With r²SCAN+U+rVV10, we obtain for TlNiCl3 (Pnma) a theoretical band gap of 2.45 eV.

Calculations on K2RuBr6 (C2/m) with r²SCAN+rVV10 yield a theoretical band gap of 0.36 eV.

Calculations on Sr2ScNbO6 (I4/m) with DFT-r2SCAN yield a theoretical band gap of 3.52 eV.

Calculations on SrPdAs (P63/mmc) with DFT-r2SCAN yield a theoretical band gap of 0.00 eV.

With r²SCAN+U, we obtain for CaMo2O7 (Cmc21) a theoretical band gap of 2.22 eV.

With DFT-PBE, we obtain for Mo2ReC2 (I4/mmm) a theoretical band gap of 0.00 eV.

With DFT-HSE06, we obtain for RbBrF4 (rubidium tetrafluorobromate) (I4/mcm) a theoretical band gap of 5.15 eV.

With r²SCAN+U, we obtain for CaV2SiO6 (Cc) a theoretical band gap of 0.62 eV.

With DFT-HSE06, we obtain for AgSH (Aem2) a theoretical band gap of 2.90 eV.

Calculations on CsLuS2 (R-3m) with DFT-HSE06 yield a theoretical band gap of 2.98 eV.

Calculations on BrCl (bromine monochloride) (P-1) with DFT-HSE06 yield a theoretical band gap of 1.50 eV.

Calculations on CaBe(CO3)2 (P-4) with DFT-HSE06 yield a theoretical band gap of 7.14 eV.

Calculations on BaCuScS3 (Cmcm) with DFT-HSE06 yield a theoretical band gap of 1.81 eV. In the lab, BaCuScS3 (Cmcm) shows a band gap of 2.06 eV (powder, diffuse reflection spectroscopy).

Calculations on Sr2ZnPN (P63/mmc) with DFT-HSE06 yield a theoretical band gap of 1.73 eV.

Calculations on LiCuS (P63/mmc) with r²SCAN+rVV10 yield a theoretical band gap of 1.36 eV. As measured, LiCuS (phase not stated) has an optical gap of 2.0 eV (indirect transition assumed, sputtered film, optical transmission and reflection).

Calculations on Cs2SnI2Br4 (I4/mmm) with DFT-HSE06 yield a theoretical band gap of 1.55 eV. In experiments on Cs2SnI2Br4 (alloy, Fm-3m), the optical gap is 1.63 eV (film, UV-vis-NIR absorption edge).

Calculations on Pb2La2O7 (Fd-3m) with HSE06 with spin-orbit coupling yield a theoretical band gap of 2.10 eV.

Calculations on Ti3VO6 (C2) with r²SCAN+U+rVV10 yield a theoretical band gap of 0.59 eV.

With DFT-PBE, we obtain for CsMoO2F3 (Imma) a theoretical band gap of 3.42 eV.

With DFT-r2SCAN, we obtain for Mg2Ru4IrSi3 (R-3m) a theoretical band gap of 0.00 eV.

With DD-r²SCANH with spin-orbit coupling, we obtain for Na2Sn3O7 (C2/m) a theoretical band gap of 5.45 eV.

With r²SCAN+rVV10, we obtain for Nb3Se2I4 (Cc) a theoretical band gap of 0.50 eV.

Calculations on Mn10Ir16P3 (P4/mmm) with DFT-r2SCAN yield a theoretical band gap of 0.00 eV.

With r²SCAN+U, we obtain for Ni3Mn4O8 (R-3m) a theoretical band gap of 1.17 eV.

Calculations on LiCuSi (P63/mmc) with DFT-r2SCAN yield a theoretical band gap of 0.00 eV.

Calculations on Rb2HfS3 (P63/mcm) with DFT-HSE06 yield a theoretical band gap of 1.90 eV.

Calculations on Mg5TeSe3S (P1) with r²SCAN+rVV10 yield a theoretical band gap of 3.17 eV.

With DD-r²SCANH with spin-orbit coupling, we obtain for Lu2B4O8(C2O4) (C2) a theoretical band gap of 7.44 eV.

Calculations on UO2F2 (uranyl fluoride) (R-3m) with DFT-HSE06 yield a theoretical band gap of 5.00 eV.

With DD-RSH-CAM with spin-orbit coupling, we obtain for NaCd4P3 (R-3m) a theoretical band gap of 0.61 eV. Experimentally, NaCd4P3 (R-3m) has a band gap of 1.0 eV (nanostructure, diffuse reflectance).

Calculations on CsRbCuP (Ama2) with DFT-r2SCAN yield a theoretical band gap of 1.40 eV.

With DD-r²SCANH with spin-orbit coupling, we obtain for Pb3ScAl3O6(PO4)2 (P321) a theoretical band gap of 5.77 eV.